{"formula": "rhombohedral GeTe", "case": "+1.6% biaxial (0001) strain at constant perpendicular cell length", "xc": "DFT-PBE", "computed direct band gap [eV]": 0.781}
{"formula": "BiSbSe2Br2", "sg": "P21/m", "case": "on the lattice of BiSbSe2I2", "xc": "hybrid DFT (HSE06)", "computed direct band gap [eV]": 2.107}
{"formula": "orthorhombic SnGeO₄", "sg": "Cmmm", "xc": "GW (G0W0@LDA)", "computed direct band gap [eV]": 2.344}
{"formula": "half-Heusler BiNiSc", "case": "-2.4% biaxial strain parallel to (001)", "xc": "DFT-PBEsol", "remark": "doubtful: the gap is so narrow that the bands may be crossed or inverted", "computed direct band gap [eV]": 1.055}
{"formula": "MgPbSSe", "sg": "R3m", "xc": "HSE06@PBE", "computed direct band gap [eV]": 1.663}
{"formula": "GaAs", "case": "uniaxial [111] strain of -4.5%", "xc": "HSE06@PBE", "remark": "doubtful: the step to a band edge, which was taken from another method's bands, may not hold here", "computed direct band gap [eV]": 0.491, "experimental value": "unstrained GaAs (F-43m): band gap = 1.43 eV (bulk)"}
{"formula": "monoclinic Al₃BP₄", "sg": "Cm", "xc": "DFT-PBEsol", "computed direct band gap [eV]": 0.790}
{"formula": "tetragonal LaLiO₂", "sg": "P4/mmm", "xc": "DFT (LDA)", "computed direct band gap [eV]": 0.913}
{"formula": "GeSi2N4", "sg": "P21/m", "xc": "revPBE", "computed direct band gap [eV]": 3.658}
{"formula": "tetragonal HfPbO₃", "sg": "P4mm", "xc": "hybrid DFT (HSE06)", "computed direct band gap [eV]": 3.713, "experimental value": "HfPbO3 (perovskite, Pbam): band gap = 3.4 eV (optical measurement)"}
{"formula": "trigonal SnPbCSe", "sg": "P3m1", "xc": "r2SCAN+rVV10", "remark": "doubtful: the gap is so narrow that the bands may be crossed or inverted", "computed direct band gap [eV]": 0.454}
{"formula": "cubic TiBaO₃", "case": "-4.5% biaxial strain parallel to (110)", "xc": "hybrid DFT (HSE06)", "computed direct band gap [eV]": 2.936, "experimental value": "unstrained TiBaO3 (Pm-3m): band gap = 3.41 eV (thermal gap from high-temperature equilibrium conductivity (above 600 C), conductivity minimum vs PO2)"}
{"formula": "Ge2SeTe", "sg": "R-3m", "xc": "DFT-PBE", "computed direct band gap [eV]": 0.290}
{"formula": "orthorhombic TiZrS₄", "sg": "Pmmn", "xc": "PBEsol0", "computed direct band gap [eV]": 2.211}
{"formula": "trigonal ZrHf₂S₆", "sg": "P3̄m1", "xc": "HSE06@PBE", "computed direct band gap [eV]": 2.600}
{"formula": "rhombohedral SnTiCd₂O₆", "sg": "R3", "case": "-1% biaxial strain parallel to (0001)", "xc": "hybrid DFT (HSE06)", "computed direct band gap [eV]": 4.012}